DFT-HSE06 gives a (0001) film of Nb4W3 (about 13 Å thick ({111} on the underlying cubic axes), with V for the outermost W) (remark: doubtful: the result may owe much to the strain of another method's geometry) a work function of 4.1 eV. DFT-PBEsol gives La2Rh2Au (P4/mbm) a density of states within about 0.4 eV of the Fermi level of 0.614 states/eV per atom. PET-MAD-S 1.6 (machine-learned potential) predicts that a 2D slab of Hf₂Zr₂S₅Te₃ (Pm) (number of layers: 1) (remark: doubtful: it includes the strain energy of another functional's geometry) has an energy of formation of -1.5 eV/atom. DFT-HSE06 gives the Bi_Sn defect (site 1 of 2) in Au₄Hf₂ZrSn₄ (Fmm2) (site fraction 1/12) a computed widest gap near the Fermi level of 0.590 eV and a computed gap between filled and empty levels of 0.000 eV. DFT-r2SCAN predicts that Pt3Ge (C2/m) has a volume of 15 Å³/atom. DFT-HSE06 predicts that Co substituting for C in C (Fd-3m) (1 in 54) has a computed widest gap near the Fermi level of 3.149 eV and a computed gap between filled and empty levels of 0.000 eV. In the lab, undoped C (diamond II, Fd-3m) shows a band gap of 5.47 eV. DFT-PBEsol gives the neutral V_P defect (site 4 of 4) in Nb₈AsP₇ (P1) (periodic cell with 32 atoms) a computed gap between filled and empty levels of 0.000 eV. DFT-r2SCAN gives the (100) surface of ZnSe (Pmmn) (6.0 Å film) an electron affinity of 3.8 eV. When ZnSe (F-43m) is measured, the electron affinity is 4.09 eV (300 K). DFT-r2SCAN gives FePt₃Ni₃ (Cm) a lattice constant a of 4.634 Å, a lattice constant b of 2.679 Å, a lattice constant c of 14.93 Å, a density of 14.72 g/cm³, a mean distance to the nearest neighbour of 2.525 Å and a mean distance from Fe to its 12 nearest neighbours of 2.614 Å. TM gives the Ti_Co defect in CoPt₃ (Pm-3m) (x_Ti = 25%) a density of states within about 0.4 eV of the Fermi level of 0.853 states/eV per atom, a spin polarisation near the Fermi level of -13.43 %, a net spin moment of the cell of 8.396 μB and a largest spin moment on one atom of 2.151 μB. PBEsol+DMFT predicts that HfRhGe (10-10) (P-62m) (5.7 Å thin film) has a largest lasting moment of a d shell in the paramagnet of 0.093 μB, a largest instantaneous moment of a d shell of 1.255 μB and a mass enhancement of the quasiparticles of 1.063. DFT-PBEsol predicts that Ru₆Pt (P-3m1) has an elastic constant C33 of 637.7 GPa, an elastic constant C44 of 147.9 GPa and a Poisson's ratio (Hill average) of 0.275. DFT-HSE06 gives Cd₆ZnS₄Se₃ (R3m) a computed widest gap near the Fermi level of 1.639 eV and a computed gap between filled and empty levels of 1.639 eV. vdW-DF-cx gives B11 TiAg (P4/nmm) a density of states within about 0.4 eV of the Fermi level of 0.581 states/eV per atom. DFT-r2SCAN predicts that the La_W defect (12-fold site) in β-W (x_La = 12.5%) has a density of states within about 0.4 eV of the Fermi level of 0.876 states/eV per atom. DFT-r2SCAN predicts that the neutral Li_Sb defect in Rb₂Li₄SbBi (Pmm2) (periodic cell with 32 atoms) has a net spin moment of the cell of 2 μB and a largest spin moment on one atom of 0.020 μB. LAK predicts that the Si_Ga defect in GaAl₃Sb₄ (P3m1) (site fraction 1/4) has a computed widest gap near the Fermi level of 0.546 eV and a computed gap between filled and empty levels of 0.000 eV. vdW-DF2 predicts that Au₆CuAl₂ (001) (Fmmm) (6.2 Å thin film) has a work function of 4.7 eV. HSE12 gives Bi substituting for Si (site 2 of 2) in Ge9Si2C (P3m1) (1 in 6) a density of states within about 0.4 eV of the Fermi level of 0.085 states/eV per atom. optB88-vdW predicts that Nb substituting for W (next to 3 Se and 3 Te) in TaW3Se6Te2 (P-6m2) (1 in 9) (remark: doubtful: it includes the strain energy of another functional's geometry) has a substitution energy of -1.1 eV. DFT-HSE06 predicts that Sr2Au3Ga4Sb (C222) has a density of states within about 0.4 eV of the Fermi level of 0.327 states/eV per atom. DFT-r2SCAN gives Hf₂ZrTiN₂ (010) (Amm2) (3.7 Å thin film) a work function of 3.7 eV. MS0 gives Li₂YLuS₄ (I-4m2) a hole mass (harmonic mean over directions) of 0.613 m_e and an energy of mixing from LiLuS2 and LiYS2 in the I41/amd structure of 2.904 meV/atom. r²SCAN+rVV10 gives ullmannite-type IrSbS (001) (6.0 Å thin film) a computed smallest direct gap of 0.582 eV. rev-vdW-DF2 gives a (110)-oriented slab of TiV₂Mo (≈9-Å-thick layer) a density of states within about 0.2 eV of the Fermi level of 1.607 states/eV per atom. r²SCAN+SOC predicts that Pd₆Ag₂B (111) (Fm-3m) (9.3 Å thin film) (remark: doubtful: it includes the strain energy of another functional's geometry) has a surface energy of 1.3 J/m2. vdW-DF predicts that TaWS2Te2 (P-6m2) has a density of states within about 0.4 eV of the Fermi level of 0.633 states/eV per atom. GW (G₀W₀@PBEsol) gives orthorhombic-I HfO₂ (Pbca) a computed smallest direct gap of 5.989 eV. Measurements on HfO2 (monoclinic, P21/c) find a smallest direct gap of 5.61 eV (powder, 300 K, diffuse reflectance). MS2 predicts that the As_P defect in BaSrPd₂P₂ (P-3m1) (site fraction 1/8) has a density of states within about 0.4 eV of the Fermi level of 0.492 states/eV per atom. DFT-r2SCAN predicts that V₈Zn (I4/mmm) has a density of states within about 0.4 eV of the Fermi level of 1.186 states/eV per atom. SevenNet-l3i5 (machine-learned potential) predicts that a neutral C-on-B antisite in Zr6B2CS3 (P-1) (36-atom cell, from the pure elements) has a defect formation energy of -0.4 eV. DFT-HSE06 predicts that YHfPt₄Ga₂ (11-20) (P-6m2) (8.6 Å thin film) (remark: doubtful: it includes the strain energy of another functional's geometry) has a surface energy of 1.7 J/m2.